Calculated properties

Ni substituting for Li in LiPt2Sn [P63/mmc] (1 in 8) was studied in DFT-PBEsol (remark: doubtful: it includes the strain energy of another functional's geometry), where its substitution energy equals 1.53 eV.
AlB2-type B2Nb(10-11) [P6/mmm, hexagonal] (4.2 Å thick) was studied in DFT-PBEsol, where its density of states within about 0.2 eV of the Fermi level equals 0.279 states/eV per atom.
Within HSE06@PBE, chalcopyrite As2MgSi [I-42d, tetragonal] is found to have a calculated widest gap near the Fermi level of 1.791 eV and a calculated gap between filled and empty levels of 1.791 eV. In the lab, As2MgSi (I-42d) shows a band gap of 1.83 eV.
Within DFT-PBEsol, Ga2S3(11-20) [R-3, rhombohedral] (12.4 Å thick) (remark: doubtful: the cells may differ in a second way, such as a distortion that only some of them made, so their differences needn't come from the stated change) is found to have an electron affinity of 4.47 eV.
Within HSE06@PBE, C2SiZr(11-20) [P63mc, hexagonal] (8.4 Å thick) is found to have an ionization potential of 3.62 eV.
Within DFT (LDA), Bi2Pd [I4/mmm] is found to have a density of states within about 0.4 eV of the Fermi level of 0.391 states/eV per atom.
wurtzite MgTe(11-20) (20.5 Å thick) was studied in DFT (LDA), where its calculated smallest direct gap equals 2.403 eV. As measured, bulk MgTe (β, wurtzite, P63mc) has a band gap of 3.49 eV (direct).
Within DFT-PBE, InAl2BP4 [Pm] is found to have a mean distance from In to its 4 nearest neighbours of 2.511 Å.
Within DFT (LDA), wurtzite GaSb(11-20) (8.5 Å thick) is found to have an electron affinity of 4.09 eV. Experimentally, GaSb (zinc blende, F-43m) has an electron affinity of 4.06 eV.
The (100) surface of Te8Se [C2] (7.4 Å film) was studied in DFT (LDA), where its electron affinity equals 4.32 eV.
A Zn_Al center (site 1 of 2) in Al2BGaSb4 [P3m1, trigonal] (1 of 8 replaced) was studied in DFT-PBE (remark: doubtful: it includes the strain energy of another functional's geometry), where its substitution energy equals 0.34 eV.
Within DFT (LDA), an ultrathin sheet of 4H(b)-Se2Ta (thickness 1 layer) is found to have a work function of 5.00 eV.
Within PET-MAD-S 1.6 (machine-learned potential), Ga2Zr3(100) [P4/mbm, tetragonal] (7.3 Å thick) is found to have a surface energy of 2.10 J/m².
An As_S center in marcasite FeS2 [Pnnm, orthorhombic] (1 of 16 replaced) was studied in DFT-PBEsol (remark: doubtful: the moment doesn't fit the electron count, so bands are partly filled on this k-mesh), where its net spin moment of the cell equals 0.762 μB and its largest spin moment on one atom equals 0.151 μB.
Within DFT-HSE06, ordered Sn0.5Ge0.5S0.5Te0.5(11-20) [R3m, rhombohedral] (8.3 Å thick) is found to have a calculated smallest direct gap of 1.177 eV.
A V_Sn^× center (site 5 of 5) in ordered Si0.5Sn0.5 [Cm, monoclinic] (supercell of 30 atoms) was studied in DFT-PBEsol, where its mean outward shift of the defect site's first shell of neighbours equals -0.802 Å and its largest shift of a host atom equals 2.588 Å.